DFT results

Experimentally, bulk LaPtBN (P4/nmm) has a band gap of 0 eV (a metal, no gap). Within r²SCAN+SOC, the (100) surface of LaPtBN (P4/nmm) (3.8 Å film) is found to have a calculated band-gap energy of 0.00 eV.

Within optB86b-vdW, NiAgRuCu₂Al₅ (Cm, no. 8) is found to have a calculated band-gap energy of 0.00 eV.

The (10-11) surface of Li6UO6 (R-3m) (15.5 Å film) was studied in HSEsol, where its calculated band-gap energy equals 4.13 eV.

ZrSnS₄ (P2₁/m, no. 11) was studied in LDA, where its calculated band-gap energy equals 0.48 eV.

Ag₂Al₇ (112̄0) (P3̄1m, no. 162) (slab thickness = 10.2 Å) was studied in PBEsol, where its calculated band-gap energy equals 0.00 eV.

Experimentally, GaP0.40Sb0.60 (alloy, zinc blende, F-43m) has a band gap of 1.04 eV (film, 300 K, spectroscopic ellipsometry). Within HSE06, Ga₅P₂Sb₃ (100) (Imm2, no. 44) (slab thickness = 6.2 Å) is found to have a calculated band-gap energy of 0.70 eV.

YAu₆Al (C2/m, no. 12) was studied in PBEsol, where its calculated band-gap energy equals 0.00 eV.

Within HSE06, the (11-20) surface of Hf2GaN (R-3m) (7.9 Å film) is found to have a calculated band-gap energy of 0.00 eV.